Simulation summary

Na2Ti2O5 (C2/m) by hybrid DFT (HSE06) → computed electronic band gap 5.09 eV
SrIn2P2 (strontium indium phosphide) (P63/mmc, hexagonal) by DD-r²SCANH with spin-orbit coupling → computed electronic band gap 1.14 eV
chalcopyrite MgSiAs2 by DD-r²SCANH with spin-orbit coupling → computed electronic band gap 1.96 eV [expt.: optical gap = 1.83 eV (at an unstated temperature)]
Bi4GeTe7 (P-3m1, trigonal) by hybrid DFT (HSE06) (remark: without spin-orbit coupling) → computed electronic band gap 1.01 eV [expt.: band gap = 0.22 eV (0 K)]
Cu2Te (copper telluride) (C2/m, monoclinic) by hybrid DFT (HSE06) → computed electronic band gap 0.00 eV [expt.: Cu2Te (phase not stated): optical gap = 1.08 eV]
Rb2PdTe2 (rubidium palladium telluride) (Immm, orthorhombic) by G0W0 with spin-orbit coupling → computed electronic band gap 1.52 eV
Ca2TiO4 (calcium titanium oxide) (P4122, tetragonal) by hybrid DFT (HSE06) → computed electronic band gap 4.93 eV
HgZnSi2P4 (I-4, tetragonal) by hybrid DFT (HSE06) → computed electronic band gap 2.22 eV
Sr5Ag2O8 (strontium silver oxide) (I4/mmm, tetragonal) by DFT (r2SCAN) → computed electronic band gap 1.17 eV
Hf2ZnAl3 (R-3m) by DFT (r2SCAN) → computed electronic band gap 0.00 eV
InAlSeS2 (Cmc21, orthorhombic) by hybrid DFT (HSE06) → computed electronic band gap 2.59 eV
La6WO12 (lanthanum tungsten oxide) (R-3, rhombohedral) by r²SCANh → computed electronic band gap 4.44 eV
BaCa2MgSi2O8 (P-3) by DD-RSH-CAM with spin-orbit coupling → computed electronic band gap 8.80 eV
In3GaP4 (indium gallium phosphide) (P-43m, cubic) by DD-RSH-CAM with spin-orbit coupling → computed electronic band gap 1.58 eV [expt.: In0.75Ga0.25P (P63mc): band gap = 1.6 eV (nanostructure, 10 K, photoluminescence assigned to band-to-band emission)]
antiperovskite Ca3BiN (Pm-3m, cubic) by G0W0 with spin-orbit coupling → computed electronic band gap 1.07 eV
CuAl5S8 (F-43m) by DD-r²SCANH with spin-orbit coupling → computed electronic band gap 2.83 eV